First-principles data

La2ZnTi3O10 [I-4m2], +1% biaxial strain in the (001) plane by PBE => perpendicular strain ε⊥ along the (001) normal -1.445 %
tetragonal RbKCl₂ [P4/mmm], +1.5% strain along the [100] axis, no transverse cell relaxation by PBE => ΔE vs. the undeformed cell 0.612 meV atom⁻¹, σ_uniaxial (tensile > 0) 0.366 GPa
scheelite SrWO₄ [I4₁/a], under biaxial strain of -1.5% in the (001) plane by r2SCAN => CBM effective mass 3.21 m_e
CdZnO2 [P3m1], +1% biaxial strain in the (0001) plane by PBEsol => perpendicular strain ε⊥ along the (0001) normal -0.996 %
MgH4ZnO4 [P2/m], -1.2% biaxial strain in the (100) plane by PBE+D3(BJ) => perpendicular strain ε⊥ along the (100) normal 0.614 %
tetragonal Ba₂ZrSnO₆ [P4/mmm], ε_[100] = +1%, uniaxial by LDA => calculated band gap 2.16 eV; vs experimental value: unstrained BaZr0.5Sn0.5O3 (alloy, Pm-3m): band gap = 4.2 eV (UV-vis diffuse reflectance at room temperature)
orthorhombic HfSn₂SiO₈ [Cmm2], ε_[010] = -1.5%, uniaxial by PBEsol => reciprocal of the direction-averaged inverse hole effective mass 1.623 m_e, ΔE vs. the undeformed cell 3.827 meV atom⁻¹, σ_uniaxial (tensile > 0) -7.061 GPa
orthorhombic IrCuAl₄ [Cmmm] by PET-OMat-S (machine-learned potential) => volume 16.8 Å³ per atom
MgCd2Zn2Se5 [C2/m] by PBE => ρ 5.977 g/cm3, mean NN distance 2.693 Å, length of lattice vector a 12.39 Å, lattice parameter b 5.585 Å, lattice parameter c 8.755 Å, β angle of the conventional unit cell 134.7 °
HfO2 [P42/nmc] by r2SCAN => volume 10.9 Å³ per atom; vs experimental value: HfO2 (P21/c): volume = 11.53 Å³/atom (diffraction)
trigonal Cu₂ScAlO₄ [P3̄m1] by PBEsol (remark: without LO-TO splitting) => ω_max(Γ) 761 1/cm
orthorhombic PtRu₂GaAl₂ [Cmmm] by PBE => volume 13.9 Å³ per atom
rhombohedral ZnSnN₂ [R3m], under biaxial strain of +1% in the (0001) plane by LDA => calculated band gap 0.00 eV
rhombohedral AgPO₃ [R3m] by r2SCAN (remark: doubtful) => lattice parameter c 7.872 Å
orthorhombic W₂Al₃ [Fmmm] by PBE => DOS within ~0.2 eV of EF 0.479 states/eV per atom
tetragonal CeRhAg₂In₃ [P4̄m2] by PBEsol => ρ 8.698 g/cm3, mean NN distance 2.791 Å, length of lattice vector a 4.716 Å, lattice parameter c 6.894 Å, mean bond length between the Ag site and its 11 nearest neighbours 3.084 Å
orthorhombic AsSI [Pnma], under biaxial strain of +2% in the (001) plane by r²SCAN+D3(BJ) => calculated lowest direct bandgap 1.819 eV
tetragonal AgInTe₂ [P4̄m2] by PET-MAD-S 1.6 (machine-learned potential) => min. optical phonon freq. at Γ (imag. as negative) 32.27 1/cm
cubic LiIn₃ [Pm3̄m] by r2SCAN (remark: without LO-TO splitting) => ω_max(Γ) 217 1/cm
tetragonal NaMnVF₆ [P4₂nm] by MACE-MPA-0 (machine-learned potential) => shear modulus (VRH average) 27.52 GPa, Young's modulus (Voigt–Reuss–Hill average) 72.60 GPa, elastic modulus C11 85.21 GPa, elastic modulus C12 57.43 GPa, elastic modulus C13 47.73 GPa, elastic modulus C33 132.1 GPa
rhombohedral MgZnGe₂O₆ [R3], +1.6% strain along the [0001] axis, no transverse cell relaxation by HSE06@PBE => calculated lowest direct bandgap 4.808 eV
TiSSe [P-3m1], on the lattice of SnSSe by rVV10 (remark: doubtful) => DOS within ~0.2 eV of EF 0.266 states/eV per atom
Ti2TaNbRu4 [P4/mmm], -2% uniaxial strain along [110] by PET-OMAD-S (machine-learned potential) => ΔE vs. the undeformed cell 3.618 meV atom⁻¹, σ_uniaxial (tensile > 0) -4.093 GPa
orthorhombic TiWSi₄ [Amm2], ε_[001] = -2.4%, uniaxial by PBEsol => DOS within ~0.2 eV of EF 0.491 states/eV per atom, ΔE vs. the undeformed cell 5.861 meV atom⁻¹, σ_uniaxial (tensile > 0) -5.997 GPa